DFT results

According to HSE06 hybrid DFT, scheelite-type BaMoO4 (I41/a) has a bulk modulus K of 60 GPa. When BaMoO4 (I41/a) is measured, the bulk modulus is 56 GPa (scheelite, high-pressure synchrotron powder X-ray diffraction).

According to DFT (PBEsol), Pb4(BO3)2(SO4) (P21/c) has a formation energy from the elements of -1.70 eV per atom.

At the r2SCAN meta-GGA level, B4C (Cm, no. 8) shows a bulk modulus K of 245 GPa. In the lab, B4C (R-3m) shows a bulk modulus of 255 GPa.

According to an optimally tuned hybrid with spin-orbit coupling, KH3Se2O6 (Pbcn, no. 60) (structure relaxed with r2SCAN+rVV10) has a calculated direct band gap of 7.58 eV. Experiment gives KH3Se2O6 (Pbcn) an optical gap of 4.9 eV (single crystal, 298 K, approximate value, optical absorption edge).

According to vdW-DF-cx, CsLaP4O12 (P21, no. 4) has a formation energy from the elements of -2.52 eV per atom.

According to r²SCANh, Cu3PS4 (Pmn21, no. 31) (geometry optimized with r2SCAN) has a calculated direct band gap of 2.15 eV.

At the revPBE+D3 level, wolframite-type MgMoO4 shows a formation energy from the elements of -2.20 eV per atom. Experiment gives MgMoO4 (C2/m) a formation enthalpy of -1400 kJ/mol, or -2.419 eV/atom (298 K, Kubaschewski's thermochemical tables).

According to TASK, Bi3O4Cl (C2/c) (on the r2SCAN structure) has a calculated band gap Eg of 3.93 eV. Experimentally, it has an optical gap of 2.79 eV (at an unstated temperature, on a powder).

According to SCAN, CdI2-type TiTe2 has a V/N of 28.1 Å^3/atom. In the lab, it shows a volume of 26.76 Å³/atom (diffraction).

At the vdW-DF2 level, orthorhombic YFeO3 (Pnma) shows a V/N of 12.0 Å^3/atom. Experiment gives it a volume of 11.19 Å³/atom (diffraction).

According to DFT (PBEsol), BiCu3O2(SeO3)2Cl francisite has a V/N of 14.7 Å^3/atom. Experiment gives it a volume of 14.73 Å³/atom (diffraction).

According to PBEsol, Reuss's bound, as under hydrostatic pressure, hcp Cd has a bulk modulus K of 53 GPa. When Cd (P63/mmc) is measured, the bulk modulus is 47 GPa.